Formula & Space group & Theory & Bulk elastic modulus [GPa] & measured \\
\hline
orthorhombic strontium zirconate & Pnma, orthorhombic & DFT (r2SCAN) & 160 & bulk modulus = 157 GPa (powder, quoted from McKnight et al. and Knight and Bull) \\
CrBi$_2$SiO$_8$ & P2$_1$/m, monoclinic & DFT (r2SCAN) & 44 & - \\
strontium cadmium arsenide (SrCd$_2$As$_2$) & P6$_3$/mmc, hexagonal & r2SCAN+rVV10 & 54 & - \\
In6AlAs7 & R3 & r2SCAN+rVV10 & 62 & - \\